First-principles data

Measurements on unstrained AgZnPO4 (P21/c) find a volume of 14.08 Å³/atom (296 K, diffraction). At the SevenNet-0 (machine-learned potential) level, tetragonal silver zinc phosphate [I-4, tetragonal] (-1.6% (001) biaxial strain) shows a volume of 14.7 Å³/atom. At the PBEsol level, tetragonal BaWSe4 [I41/amd, tetragonal] (-2% (001) biaxial strain) (remark: doubtful) shows a mean electronic relative permittivity of 6.276 and a long-wavelength refractive index (mean over directions) of 2.505.